Within HSE06, Pb3S2Se (P-3m1) is found to have an average volume per atom of 27 A^3/atom.
rock-salt TaC (Fm-3m) (-0.5% biaxial strain in the (110) plane) was studied in MS-PBEl, where its average volume per atom equals 11 A^3/atom. In experiments on unstrained TaC (Fm-3m), the volume is 11.04 Å³/atom (diffraction).
Within SevenNet-0 (machine-learned potential), Zr<sub>2</sub>N (I4<sub>1</sub>/amd) is found to have an average volume per atom of 17 A^3/atom.
AuAg<sub>2</sub>Ta<sub>3</sub> (C2/m) was studied in PBEsol, where its average volume per atom equals 17 A^3/atom.
Within PET-MAD-S 1.6 (machine-learned potential), Cu<sub>3</sub>Pd (I4/mmm) is found to have an average volume per atom of 12 A^3/atom. When Cu3Pd (P4/mmm) is measured, the volume is 12.50 Å³/atom (diffraction).
Within r2SCAN+D3(BJ), ICl3 (P-1) (at 6 GPa) is found to have an average volume per atom of 24 A^3/atom. When ICl3 (P-1) at ambient pressure is measured, the volume is 29.24 Å³/atom (123 K, diffraction).
SrCa2NAs (P4/mmm) was studied in PBEsol, where its average volume per atom equals 22 A^3/atom.
Within PBEsol, AuPtAl<sub>2</sub>Ba (I4mm) is found to have an average volume per atom of 22 A^3/atom.